DFT results

schafarzikite (FeSb$_{2}$O$_{4}$) by GGA-PBEsol -> Fe spin moment 3.30 μB; vs measured: ordered moment 3.8 μB (for Fe, 4.2 K, neutron powder diffraction)